{"formula": "Cd2 Se3 Zn1", "sg": "P3m1, no. 156", "xc": "r²SCAN", "lowest Γ-point phonon frequency excluding acoustic modes (imaginary reported as negative) [1/cm]": 31.13, "directionally averaged lattice thermal conductivity κL at 300 K [W/m-K]": 4.922, "basal-plane (⊥ c) lattice thermal conductivity at T = 300 K [W/m-K]": 4.845, "lattice thermal conductivity parallel to c (300 K) [W/m-K]": 5.075, "average lattice thermal conductivity of the isotopically pure crystal at 300 K [W/m-K]": 5.033, "experiment": "Cd2 Se3 Zn1 (alloy, P63mc): thermal conductivity 2.449 W/(m K) (295 K, photopyroelectric diffusivity and effusivity)"}
{"formula": "Ga1 Na1 Te2", "sg": "I-42d, no. 122", "xc": "AM05", "atomic volume [Å^3/atom]": 34.6}